1. Al2Bi2Cu2S3Cl8 (P63/m), Pb dopant on a Bi site (Pb(Bi)), 1 in 4: LDA calculated largest energy gap near the Fermi level 0.967 eV, calculated HOMO-LUMO gap 0.000 eV
2. Hg5In2Te8 (I-4m2), Ag substituting for Hg (site 1 of 2), 1 in 10: PBE calculated largest energy gap near the Fermi level 0.322 eV, calculated HOMO-LUMO gap 0.000 eV; vs experimental value: undoped Hg5In2Te8 (F-43m): band gap = 0.7 eV (298 K)
3. ordered Mg0.5Zn0.5O (P3m1): PBEsol calculated largest energy gap near the Fermi level 1.308 eV, calculated HOMO-LUMO gap 1.308 eV; vs experimental value: Mg0.5Zn0.5O (alloy, P63mc): band gap = 4.5 eV (film)
4. HfO2 (Pca21): r2SCAN calculated largest energy gap near the Fermi level 4.877 eV, calculated HOMO-LUMO gap 4.877 eV; vs experimental value: HfO2 (amorphous): band gap = 5.7 eV (electron energy loss spectroscopy)
5. MoSSe (P3m1), neutral Se vacancy (V(Se)) (site 4 of 4), 36-atom cell: HSE06@PBE calculated largest energy gap near the Fermi level 0.747 eV, calculated HOMO-LUMO gap 0.747 eV; vs experimental value: MoSSe (P3m1): optical gap = 1.78 eV (film, 1 layer, 0 K, photoluminescence of the neutral exciton)
6. Ga-jadeite (GaNaSi2O6): PBE calculated largest energy gap near the Fermi level 4.388 eV, calculated HOMO-LUMO gap 4.388 eV
7. ordered Zr0.5Ti0.5O2 (Pmc21), neutral O vacancy (V(O)) (next to 2 Zr), 24-atom cell: PBEsol calculated largest energy gap near the Fermi level 2.521 eV, calculated HOMO-LUMO gap 0.071 eV; vs experimental value: undoped Zr0.5Ti0.5O2 (alloy, Pbcn): band gap = 3.65 eV (diffuse reflectance at room temperature)
8. NbYO4 (P2/c), Mo dopant on a Nb site (Mo(Nb)), 1 in 4: PBE0@PBE (remark: doubtful) calculated largest energy gap near the Fermi level 2.547 eV; vs experimental value: undoped NbYO4 (C2/c): band gap = 4.4 eV (transmittance)
9. ordered Cd0.75Zn0.25Te (P-43m), Se dopant on a Te site (Se(Te)), 1 in 16: HSE06+D3(BJ) calculated largest energy gap near the Fermi level 1.537 eV, calculated HOMO-LUMO gap 1.537 eV
10. Ga2AlAs3 (Cm), neutral As vacancy (V(As)) (next to 2 Al and 2 Ga), 36-atom cell: AM05 calculated largest energy gap near the Fermi level 0.347 eV, calculated HOMO-LUMO gap 0.000 eV
11. LiHS (Pmc21), Sb dopant on a S site (Sb(S)) (site 1 of 2), 1 in 8: HSE06@PBE calculated largest energy gap near the Fermi level 1.957 eV, calculated HOMO-LUMO gap 1.082 eV, total spin moment per cell 1 Bohr magnetons, highest spin magnetic moment among all atomic sites 0.287 Bohr magnetons
12. Zn2Cd2S3Te (Pmm2), neutral Cd vacancy (V(Cd)) (next to 2 S and 2 Te), 32-atom cell: PBE+D3(BJ) calculated largest energy gap near the Fermi level 0.419 eV, calculated HOMO-LUMO gap 0.419 eV
13. Mg2GeSiN4 (Pc): PBE calculated largest energy gap near the Fermi level 3.501 eV, calculated HOMO-LUMO gap 3.501 eV
14. GeBi2Te4, nanosheet: HSE06@PBE calculated largest energy gap near the Fermi level 0.734 eV, calculated HOMO-LUMO gap 0.734 eV
15. Nb4Ta2AsP5 (Cm), neutral antisite As on the P sublattice (As(P)) (site 2 of 5), 36-atom cell: PBE0 (remark: doubtful) calculated largest energy gap near the Fermi level 0.777 eV, calculated HOMO-LUMO gap 0.777 eV
16. LiCl (R-3m), neutral interstitial Cu (Cu(i)), under +1% of biaxial strain in the (111) plane, 32-atom cell: PBE calculated largest energy gap near the Fermi level 2.770 eV, calculated HOMO-LUMO gap 0.285 eV; vs experimental value: undoped LiCl (phase not stated): band gap = 9.4 eV (minimum gap)
17. O3-type CoNaO2, neutral O self-interstitial (O(i)), 28-atom cell: PBEsol calculated largest energy gap near the Fermi level 0.849 eV, calculated HOMO-LUMO gap 0.849 eV
18. InSc2N3 (P-3m1), O dopant on a N site (O(N)) (next to 3 In and 3 Sc), 1 in 12: PBEsol calculated largest energy gap near the Fermi level 0.995 eV, calculated HOMO-LUMO gap 0.000 eV
19. wurtzite AlAs (P63mc), neutral As vacancy (V(As)), 36-atom cell: PBE+D3(BJ) calculated largest energy gap near the Fermi level 0.745 eV, calculated HOMO-LUMO gap 0.000 eV; vs experimental value: undoped AlAs (zincblende, F-43m): band gap = 2.15 eV (300 K, indirect)
20. WMo3S8 (Pmm2), Se substituting for S (site 4 of 4), 1 in 16: rev-vdW-DF2 calculated largest energy gap near the Fermi level 0.826 eV, calculated HOMO-LUMO gap 0.826 eV
21. Al2Ga3InN6 (P3m1), neutral antisite In on the Ga sublattice (In(Ga)) (site 1 of 3), 36-atom cell: HSE06@PBE calculated largest energy gap near the Fermi level 2.078 eV, calculated HOMO-LUMO gap 2.078 eV
22. SnSi11 (P3m1): B3LYP calculated largest energy gap near the Fermi level 1.044 eV, calculated HOMO-LUMO gap 1.044 eV
23. WMoSe4 (Pmmn): r2SCAN+D3(BJ) calculated largest energy gap near the Fermi level 1.017 eV, calculated HOMO-LUMO gap 1.017 eV; vs experimental value: Mo0.5W0.5Se2 (monolayer, P63/mmc): optical gap = 1.65 eV (monolayer, 12 K, photoluminescence)
24. Sn3MgO4 (I4mm), neutral O vacancy (V(O)), 32-atom cell: HSE06@PBE calculated largest energy gap near the Fermi level 0.872 eV, calculated HOMO-LUMO gap 0.872 eV